crystal  symmetry  case  theory  remark  result  lab value
antifluorite disodium oxide  -  -3% uniaxial strain along [001]  LAK  -  calculated direct gap Eg,dir 2.824 eV  -
zinc-blende gallium antimonide  -  -1% uniaxial strain along [001]  PET-MAD-S 1.6 (machine-learned potential)  -  volume 28.8 Å3/atom  -
HgZn₂SeTe₂  No. 119  -  GGA-PBEsol  -  wavenumber of the lowest-lying optical phonon at the Brillouin zone centre (negative if imaginary) 27.83 cm^-1; κl,avg (300 K) 1.824 W/(m K); in-plane (⊥ c) lattice thermal conductivity at room temperature 2.229 W/(m K); direction-averaged lattice contribution to the thermal conductivity at room temperature with every element isotopically pure 1.844 W/(m K)  -
rock-salt lanthanum phosphide  -  -  GGA-PBEsol  -  theoretical density 5.280 g/cm3; average distance from each atom to its closest neighbor 2.989 Å; cell length a 5.979 Å; average of the 6 shortest interatomic distances from the P site 2.989 Å  density 5.22 g/cm³, a = 6.025 Å (NaCl type)
δ-Al₃Ni₂  -  -  r²SCAN  -  volume 13.5 Å3/atom  -
antifluorite sodium selenide  -  at 2 GPa  GGA-PBEsol  doubtful  hole effective mass (harmonic mean over directions) 0.728 m₀  -
AlBN₂  No. 156  -1.2% biaxial strain in the (10-10) plane  HSE  -  calculated bandgap energy 5.56 eV  -
sodium hydrogen difluoride  No. 166  at 2 GPa  GGA-PBEsol  -  K0 45 GPa  -
hexagonal WC  P-6m2  -  CHGNet 0.3.0 (machine-learned potential)  -  volume 10.6 Å3/atom  volume 10.38 Å³/atom (300 K, diffraction)
zinc silicon nitride  No. 166  +2% biaxial strain in the (11-20) plane  mBJ  -  calculated bandgap energy 3.46 eV  -
alpha-AlF3  R-3c  -  GGA-PBEsol  -  volume 11.0 Å3/atom  volume 10.92 Å³/atom (diffraction)
Hf₂TiC₂N  No. 156  -  r²SCAN  without LO-TO splitting  top zone-centre optical mode 673 cm^-1  -
rock-salt BaTe  Fm-3m  at 2 GPa  GGA-PBEsol  -  cell length a 6.823 Å; theoretical density 5.540 g/cm3; average distance from each atom to its closest neighbor 3.411 Å; shortest center-to-vertex distance in the Ba coordination polyhedron 3.411 Å; longest Ba–X distance (X = first-shell neighbor) 3.411 Å; relative volume change -5.345 %  BaTe (Fm-3m) at ambient pressure: density 5.13 g/cm³ (298 K); BaTe (cF8, Fm-3m) at ambient pressure: a = 7 Å
Pd3Cu3Sn2  P-6m2  -  AM05  -  formation energy per atom -0.30 eV per atom  -
AuAg₂In  No. 156  -  SCAN  -  average DOS within approximately ±0.2 eV of the Fermi level 0.217 states/eV per atom; average vF 11.38 10⁵ m/s  -
LiI  Fm-3m  -2% uniaxial strain along [001]  MACE-MPA-0 (machine-learned potential)  -  wavenumber of the lowest-lying optical phonon at the Brillouin zone centre (negative if imaginary) 61.81 cm^-1  -
ZrNi₂Si₂  No. 139  -  GGA-PBEsol  -  stiffness matrix element C33 293.8 GPa; stiffness matrix element C44 103.7 GPa; Poisson's ratio from the Hill-averaged bulk and shear moduli 0.295; longitudinal sound velocity vl (polycrystalline) 6.799 km s⁻¹; vt (polycrystal) 3.668 km s⁻¹; Debye temperature from elastic wave velocities 513.0 K  -
rock-salt magnesium telluride  -  -  GGA-PBEsol  -  theoretical density 4.902 g/cm3; average distance from each atom to its closest neighbor 2.952 Å; cell length a 5.904 Å; average of the 6 shortest interatomic distances from the Te site 2.952 Å  MgTe (wurtzite, P63mc): density 3.85 g/cm³
In₂PAs  No. 115  -  revTPSS  -  volume 27.3 Å3/atom  -
MgGeSe₃  No. 148  -  DFT-LDA  -  volume 21.6 Å3/atom  -
β-cobalt aluminide  -  at 5 GPa  GGA-PBEsol  -  bulk resistivity at room temperature 3.5 μΩ·cm  CoAl (Pm-3m) at ambient pressure: resistivity 14 μΩ cm (295 K)
bcc chromium metal  -  at 8 GPa  GGA-PBE  -  stiffness matrix element C44 108.3 GPa; Poisson's ratio from the Hill-averaged bulk and shear moduli 0.300; longitudinal sound velocity vl (polycrystalline) 7.831 km s⁻¹; vt (polycrystal) 4.186 km s⁻¹; Debye temperature from elastic wave velocities 621.8 K  Cr (Im-3m) at ambient pressure: C44 100.8 GPa (single crystal, 300 K), longitudinal speed of sound 6608 m/s (293 K), transverse speed of sound 3860 m/s; Cr (bcc, Im-3m) at ambient pressure: Poisson's ratio 0.21, Debye temperature 630 K
Ti₂VC₂N  No. 107  -  GGA-PBEsol  -  cell length a 2.966 Å; lattice parameter c 12.68 Å; theoretical density 5.497 g/cm3; average distance from each atom to its closest neighbor 2.085 Å  -
Heusler ScPd2In  Fm-3m  -  SCAN  doubtful: it includes the strain energy of another functional's geometry  formation energy per atom -0.94 eV per atom  -
TaSiC2  P-4m2  -  GGA-PBEsol  -  stiffness matrix element C13 148.5 GPa; stiffness matrix element C33 340.0 GPa; stiffness matrix element C44 63.43 GPa; direction-averaged Drude plasma frequency 4.688 eV; in-plane Drude plasma frequency 5.075 eV; c-axis unscreened plasma energy 3.796 eV  -
C54 TiSi2  Fddd  at 2 GPa  MACE-MPA-0 (machine-learned potential)  -  volume 13.8 Å3/atom  TiSi2 (Fddd) at ambient pressure: volume 14.14 Å³/atom (diffraction)
Al3N2P  P3m1  -  GGA-PBEsol  -  wavenumber of the lowest-lying optical phonon at the Brillouin zone centre (negative if imaginary) 114.1 cm^-1; phonon-limited basal-plane resistivity at room temperature 38.16 μΩ·cm; phonon resistivity ρph parallel to c at room temperature 55.62 μΩ·cm; λe-ph 0.346; electron mean free path λ (300 K) 9.176 nm  -
fcc lithium metal  -  +3.6% biaxial strain in the (110) plane  GGA-PBEsol  doubtful  strain energy 3.310 meV/atom  -
WIr2Ag  P4/mmm  -  r²SCAN  without LO-TO splitting  top zone-centre optical mode 189 cm^-1  -
Al₂NP  No. 160  -2.4% biaxial strain in the (0001) plane  r²SCAN+rVV10  -  volume 14.4 Å3/atom  -
zinc-blende ZnSe  No. 216  -  GGA-PBEsol  -  volume 22.3 Å3/atom  volume 22.76 Å³/atom (diffraction)
BN  P63/mmc  -  HSE  -  calculated direct gap Eg,dir 6.546 eV  BN (hexagonal (layered), P63/mmc): smallest direct gap 6.42 eV (film, 300 K, photocurrent excitation spectroscopy)